Calculated properties

Calculations on the (11-20) surface of CuAlSe2 (R3m) (7.9 Å film) with HSE yield a calculated lowest direct bandgap of 2.336 eV. Measurements on bulk CuAlSe2 (chalcopyrite, I-42d) find a band gap of 2.7 eV (direct).
With HISS, we obtain for the YSeO<sub>3</sub>F (010) surface (P2<sub>1</sub>/m, monoclinic) (10.5 Å film) a calculated lowest direct bandgap of 6.085 eV.
With GGA-PBEsol, we obtain for the (110) surface of PbPo (Fm-3m) (11.6 Å film) (remark: doubtful: the gap is so narrow that the bands may be crossed or inverted) a calculated lowest direct bandgap of 0.104 eV.
With r²SCAN, we obtain for a 2D slab of SbGaTe<sub>3</sub> (P2<sub>1</sub>/m, monoclinic) (2 layers) a calculated lowest direct bandgap of 0.606 eV.
With HISS, we obtain for the Zn<sub>2</sub>RbCsP<sub>2</sub> (11-20) surface (P-3m1, trigonal) (4.1 Å film) a calculated lowest direct bandgap of 1.992 eV.
With HSE, we obtain for the ZrSnS<sub>3</sub> (010) surface (Pnma, orthorhombic) (7.4 Å film) a calculated lowest direct bandgap of 2.383 eV. In experiments on bulk ZrSnS3 (Pnma), the band gap is 1.16 eV (powder, optical measurement).
Calculations on the Cd<sub>2</sub>Pb<sub>4</sub>S<sub>3</sub>Se<sub>3</sub> (010) surface (C2/m, monoclinic) (6.2 Å film) with HISS+SOC yield a calculated lowest direct bandgap of 0.269 eV.
Calculations on a sheet of In2Te3 (P1) (1 layer) with HSE06+D3(BJ) yield a calculated lowest direct bandgap of 1.424 eV. As measured, bulk In2Te3 (F-43m) has a smallest direct gap of 1.14 eV (298 K).
With SCAN+rVV10, we obtain for the Cd<sub>2</sub>BaCs<sub>2</sub>O<sub>4</sub> (010) surface (C2/m, monoclinic) (5.9 Å film) a calculated lowest direct bandgap of 2.118 eV.
Calculations on the IrNaRb<sub>2</sub>Br<sub>6</sub> (10-10) surface (P-3m1, trigonal) (12.7 Å film) with HSE yield a calculated lowest direct bandgap of 3.350 eV.
With HISS, we obtain for MgI<sub>2</sub> (R-3m, rhombohedral) a calculated lowest direct bandgap of 5.341 eV.
Calculations on a sheet of ScSbSe3 (P21/m) (2 layers) with rVV10 yield a calculated lowest direct bandgap of 1.046 eV.
Calculations on the (100) surface of SrSnS2 (P21/m) (4.2 Å film) with LDA yield a calculated lowest direct bandgap of 1.966 eV.
Calculations on the Al<sub>2</sub>NP (110) surface (Pmc2<sub>1</sub>, orthorhombic) (15.1 Å film) with r²SCAN yield a calculated lowest direct bandgap of 1.822 eV.
With HSE12, we obtain for the Y<sub>2</sub>MgBaO<sub>5</sub> (100) surface (Immm, orthorhombic) (3.8 Å film) a calculated lowest direct bandgap of 4.077 eV.
Calculations on the ThCs<sub>2</sub>I<sub>6</sub> (111) surface (Fm-3m, cubic) (13.7 Å film) with GGA-PBEsol yield a calculated lowest direct bandgap of 3.099 eV.
Calculations on the (111) surface of Ra2Sn (Fm-3m) (14.7 Å film) with HSEsol yield a calculated lowest direct bandgap of 0.711 eV.
With r²SCAN, we obtain for the (110) surface of Rb2Cd2SSe2 (C2/m) (12.2 Å film) a calculated lowest direct bandgap of 2.132 eV.
With HSE, we obtain for the MgSrGe (100) surface (Pnma, orthorhombic) (7.8 Å film) a calculated lowest direct bandgap of 0.229 eV.
With optB86b-vdW, we obtain for LuFrSe<sub>2</sub> (R-3m, rhombohedral) a calculated lowest direct bandgap of 1.873 eV.
Calculations on a slab cut parallel to the (11-20) plane of RaO (about 12 Å thick, with Sr for the outermost Ra) with HSE yield a calculated lowest direct bandgap of 2.542 eV.
Calculations on the Ga<sub>2</sub>PSb (110) surface (I-42d, tetragonal) (12.3 Å film) with PBEsol+D3(BJ) (remark: doubtful: the result may owe much to the strain of another method's geometry) yield a calculated lowest direct bandgap of 1.160 eV.
With HSE, we obtain for SnCaSr (F-43m, cubic) a calculated lowest direct bandgap of 1.091 eV.
With GGA-PBEsol, we obtain for the GaIn<sub>4</sub>As<sub>5</sub> (100) surface (I-4m2, tetragonal) (4.2 Å film) a calculated lowest direct bandgap of 1.111 eV. In the lab, Ga0.2In0.8As (alloy, F-43m) shows a band gap of 0.51 eV (film, 300 K, direct; epitaxial single crystal on (100) GaAs, n = 1e17-1e18 cm-3, electroreflectance).
Calculations on a (110) film of CaCuBi (about 9 Å thick, with Mg for the outermost Ca) with HSE yield a calculated lowest direct bandgap of 0.251 eV.
Calculations on the ZnCd<sub>3</sub>S<sub>2</sub>Se<sub>2</sub> (010) surface (Amm2, orthorhombic) (10.5 Å film) with TASK yield a calculated lowest direct bandgap of 2.326 eV.
Calculations on the (11-20) surface of BeZn2SeTe2 (P3m1) (8.2 Å film) with HISS yield a calculated lowest direct bandgap of 3.263 eV.
Calculations on a 2D slab of Al<sub>2</sub>S<sub>2</sub>Se (C2/m, monoclinic) (4 layers) with r2SCAN+D4 yield a calculated lowest direct bandgap of 2.822 eV.
Calculations on Tl<sub>2</sub>BeSiTe<sub>4</sub> (I-42m, tetragonal) with HISS+SOC yield a calculated lowest direct bandgap of 0.804 eV and a hole conductivity effective mass (directional harmonic mean) of 0.428 mₑ.
With TASK, we obtain for Pb2CdTe3 (P-3m1) a calculated lowest direct bandgap of 1.733 eV.
Calculations on the Hg<sub>3</sub>BeS<sub>4</sub> (100) surface (I-42m, tetragonal) (14.0 Å film) with HSE yield a calculated lowest direct bandgap of 1.467 eV.
With HISS, we obtain for the HgCd<sub>4</sub>SeTe<sub>4</sub> (010) surface (Cm, monoclinic) (4.5 Å film) a calculated lowest direct bandgap of 2.798 eV.